First-principles data

As measured, CuInSe2 (I-42d) has an ionisation energy of 5.65 eV (single crystal, (011) face, photoelectron spectroscopy). At the PBEsol level, the (110) surface of chalcopyrite CuInSe2 (I-42d) (4.1 Å film) shows an ionization energy of 5.32 eV. As measured, Sc (P63/mmc) has a shear modulus of 29.4 GPa (298 K). As measured, Sc (α, hcp, P63/mmc) has a Young's modulus of 75.2 GPa (300 K). According to PBEsol, Sc (Fm-3m) has a density of states within about 0.4 eV of the Fermi level of 1.795 states/eV per atom, a shear modulus (Hill average) of 25.75 GPa, a Young's modulus (Hill average) of 66.74 GPa, an elastic constant C11 of 74.22 GPa, an elastic constant C12 of 44.75 GPa and an elastic constant C44 of 37.41 GPa. At the PBEsol+D3(BJ) level, P substituting for O in Cu2O (Pn-3m) (1 in 8) (remark: doubtful) shows a net spin moment of the cell of 0.000 μB and a largest spin moment on one atom of 0.000 μB. According to PBEsol, a cadmium atom occupying a lead lattice site (Cd_Pb) in MgAu2PbSn2 (R3m) (on 1 of 4 sublattice sites) has a density of states within about 0.4 eV of the Fermi level of 0.387 states/eV per atom. When ScN (Fm-3m) is measured, the bulk modulus is 221 GPa (powder, synchrotron XRD in a diamond anvil cell to 53.9 GPa). At the RPBE level, cubic ScN shows a bulk modulus of 186 GPa. At the PBEsol+D3(BJ) level, In3Ga2Al3P3N5 (Cm) (remark: doubtful: it includes the strain energy of another functional's geometry) shows an energy of mixing from In3Ga2Al3P8 and In3Ga2Al3N8 in the Cm structure of 197.4 meV/atom. According to vdW-DF-cx, La substituting for Ca in CaCH2O3Cl (C2/m) (1 in 4) (remark: doubtful: it includes the strain energy of another functional's geometry) has a substitution energy of 0.25 eV. At the LDA level, HfGe5N4O6 (Cm) shows a calculated band gap of 1.46 eV.